Computed values

Within HSE06, trigonal Al3NPAs (#156) is found to have a theoretical smallest direct gap of 0.186 eV.
Within DD-RSH-CAM, orthorhombic ordered In0.25Al0.75P0.75As0.25 (#38) (pressurized to 2 GPa) is found to have a theoretical smallest direct gap of 1.783 eV.
Within HSE06, tetragonal La2GeMoO8 (#82) is found to have a theoretical smallest direct gap of 4.071 eV.
rhombohedral Pb3Zn2S3Te2 (#160) (same cell size and shape as Pb3Cd2S3Te2) was studied in HSE06 (remark: doubtful: the cells may differ in a second way, such as a distortion that only some of them made, so their differences needn't come from the stated change), where its theoretical smallest direct gap equals 0.674 eV.
tetragonal TaBiO5 (#85) was studied in PBEsol, where its theoretical smallest direct gap equals 0.762 eV.
tetragonal GeSe2 (#122) was studied in HSE06, where its theoretical smallest direct gap equals 2.788 eV. Experiment gives GeSe2 (P21/c) a band gap of 2.5 eV (crystalline).
Within DD-PBE0, TlCdSbCl6 (P312) is found to have a theoretical smallest direct gap of 4.820 eV.
Within PBEsol, monoclinic Sr2LaYAg2Se6 (#8) is found to have a theoretical smallest direct gap of 0.749 eV.
CdZn3Se2Te2 (Cm) was studied in DD-r2SCANH, where its theoretical smallest direct gap equals 1.824 eV.
Within PBEsol, tetragonal ordered Mg0.4Zn0.6Te (#119) (+1.5% [110] uniaxial strain, lateral dimensions fixed) is found to have a theoretical smallest direct gap of 1.404 eV.
Within PBE0, rhombohedral MoS2 ([1-100] axis strained uniaxially by +2%) is found to have a theoretical smallest direct gap of 2.904 eV.
Within HSE06, zinc blende GaN (applied [110]–[001] shear of +4.5%) is found to have a theoretical smallest direct gap of 2.822 eV. In the lab, unstrained GaN (zincblende, F-43m) shows a band gap of 3.3 eV (0 K, direct).
orthorhombic BaS2 (#71) (under biaxial strain of +2.4% in the (010) plane) was studied in HSE06, where its theoretical smallest direct gap equals 2.445 eV, its ΔE vs. the undeformed cell equals 5.767 meV/atom and its half-trace of the in-plane stress tensor (compression negative) equals 1.272 GPa.
trigonal BaBi2O6 (#162) (same cell size and shape as SrBi2O6) was studied in mBJ, where its theoretical smallest direct gap equals 2.737 eV. In the lab, unstrained BaBi2O6 (P-31m) shows a band gap of 2.6 eV (powder, 295 K, diffuse reflectance).
3R-MoSe2 (R3m) was studied in GFN1-xTB (tight binding) (remark: doubtful: it relaxed to a cell whose proportions differ from the given one's by over 8%), where its theoretical smallest direct gap equals 1.205 eV. When MoSe2 (P63/mmc) is measured, the smallest direct gap is 1.55 eV (single crystal, 300 K, A exciton transition energy, exciton binding not added, piezoreflectance).
tetragonal Rb2PdH2 (#139) was studied in HSE06, where its theoretical smallest direct gap equals 2.029 eV.